First-principles data

When cubic gold(10-10) (space group #225) (t_film = 11.1 Å) is calculated with HSE06 (remark: doubtful), the N(E) within ~0.2 eV of EF is 0.248 states/eV per atom.
When tetragonal ordered In0.75Ga0.25P(100) (space group #121) (t_film = 14.4 Å) is calculated with HSE06, the theoretical minimum direct band gap is 1.887 eV. As measured, In0.75Ga0.25P (P63mc) has a band gap of 1.6 eV (nanostructure, 10 K, photoluminescence assigned to band-to-band emission).
We ran PBEsol on a neutral Si vacancy (site 3 of 5) in Si4C (space group Imm2) (30-atom cell) and found that its N(E) within ~0.4 eV of EF is 0.110 states/eV per atom.
We ran r²SCAN on N(O) (site 6 of 12) in gamma-copper molybdate (on 1 of 24 sublattice sites) and found that its net spin magnetization integrated over the cell is 5 Bohr magnetons and its largest local magnetic moment (spin contribution) is 0.689 Bohr magnetons.
When trigonal Mg6Pd2Zn(11-20) (space group #164) (t_film = 6.9 Å) is calculated with PBEsol, the N(E) within ~0.2 eV of EF is 0.450 states/eV per atom.
When hexagonal Cu3Zn (space group #194) is calculated with r²SCAN, the volume is 11.9 Å3/atom.
We ran PBEsol on monoclinic CoFe8Mn4Ni (space group #5) (remark: doubtful: it relaxed to a cell whose proportions differ from the given one's by over 8%) and found that its magnetic moment is 0.03 μB per atom.
We ran PET-MAD-S 1.6 (machine-learned potential) on Au substituting for Ag (next to 12 Ag) in PtAg4 (space group R-3m) (1 in 28) and found that its substitution energy is -0.20 eV.
We ran HSE06 on tetragonal ordered GaAs0.6Sb0.4(100) (space group #119) (t_film = 8.3 Å) and found that its ionization potential is 5.02 eV.
We ran LDA on triclinic ordered Al1.5Ga0.5Te5 (space group #1) and found that its hole effective mass mh* harmonically averaged over directions is 0.540 m_e.
When trigonal Au2Ga2Zn(0001) (space group #164) (t_film = 15.8 Å) is calculated with r²SCAN, the N(E) within ~0.2 eV of EF is 0.304 states/eV per atom.
When monoclinic Al2Ca2Ga (space group #12) is calculated with HSE06, the N(E) within ~0.4 eV of EF is 0.346 states/eV per atom.